Simulation summary

Experimentally, Bi2Al4O9 (Pbam) has a highest zone-centre phonon of 922 cm⁻¹ (powder, FTIR absorption peak). According to r2SCAN, mullite-type Bi2Al4O9 (remark: without LO-TO splitting) has a highest zone-center phonon frequency of 927 cm-1.

According to HSE06, calcite-type GaBO3 (R-3c) (remark: without LO-TO splitting) has a highest zone-center phonon frequency of 1271 cm-1.

According to r2SCAN, Ba4Au2WO6 (P-3m1) (remark: without LO-TO splitting) has a highest zone-center phonon frequency of 800 cm-1.

According to r2SCAN, ZnScGaTiO6 (P-1) (remark: without LO-TO splitting) has a highest zone-center phonon frequency of 747 cm-1.

According to r²SCAN+U, the lanthanum molybdenum oxide La2MoO6 (C2/c) (remark: without LO-TO splitting) has a highest zone-center phonon frequency of 853 cm-1.

According to r2SCAN, Sc2WO6 (P2/c) (remark: without LO-TO splitting) has a highest zone-center phonon frequency of 859 cm-1.

Experimentally, SnWO4 (Pnna) has a highest zone-centre phonon of 778 cm⁻¹ (powder, micro-Raman spectroscopy). At the r2SCAN level, the tin tungsten oxide SnWO4 (P2_1/c) (remark: without LO-TO splitting) shows a highest zone-center phonon frequency of 873 cm-1.

According to r2SCAN, cubic Lu2Ge2O7 (remark: without LO-TO splitting) has a highest zone-center phonon frequency of 774 cm-1.

According to HSE06, ThHf2O6 (P21/c) (remark: without LO-TO splitting) has a highest zone-center phonon frequency of 759 cm-1.

According to HSE06, La2O2(SeO4) (C2/c) (remark: without LO-TO splitting) has a highest zone-center phonon frequency of 918 cm-1.

According to HSE06, the barium vanadium oxide Ba2V2O7 (P-1) (remark: without LO-TO splitting) has a highest zone-center phonon frequency of 961 cm-1.

According to HSE06, PbPr6O4(PO4)4 (P-1) (remark: without LO-TO splitting) has a highest zone-center phonon frequency of 1123 cm-1.

At the HSE06 level, the potassium tin bromide KSnBr3 (Pnma) (remark: without LO-TO splitting) shows a highest zone-center phonon frequency of 142 cm-1.

At the r2SCAN level, the cerium thorium hafnium oxide CeTh6HfO16 (F-43m) (remark: without LO-TO splitting) shows a highest zone-center phonon frequency of 610 cm-1.

According to r²SCAN+U, the barium molybdenum oxide Ba2MoO5 (Pna2_1) (remark: without LO-TO splitting) has a highest zone-center phonon frequency of 823 cm-1.

At the HSE06 level, the yttrium tungsten oxide Y2WO6 (P2_12_12_1) (remark: without LO-TO splitting) shows a highest zone-center phonon frequency of 864 cm-1.

At the HSE06 level, Y2MgZrO6 (P21/c) (remark: without LO-TO splitting) shows a highest zone-center phonon frequency of 694 cm-1.

At the HSE06 level, the zinc hafnium tantalum oxide ZnHfTa2O8 (C2/c) (remark: without LO-TO splitting) shows a highest zone-center phonon frequency of 860 cm-1.

At the r2SCAN level, pyrochlore Sc2Si2O7 (Fd-3m) (remark: without LO-TO splitting) shows a highest zone-center phonon frequency of 879 cm-1.

According to r2SCAN, the gadolinium zirconium oxide Gd2ZrO5 (Cmcm) (remark: without LO-TO splitting) has a highest zone-center phonon frequency of 689 cm-1.

At the r2SCAN level, Tl2W2O7 (P21/c) (remark: without LO-TO splitting) shows a highest zone-center phonon frequency of 908 cm-1.

At the HSE06 level, NdTbGaAlO6 (P2_1) (remark: without LO-TO splitting) shows a highest zone-center phonon frequency of 726 cm-1.

At the HSE06 level, Ca2YGa3HfSi2O14 (C2) (remark: without LO-TO splitting) shows a highest zone-center phonon frequency of 997 cm-1.

According to r2SCAN, two-layer pseudowollastonite (CaSiO3) (remark: without LO-TO splitting) has a highest zone-center phonon frequency of 1171 cm-1.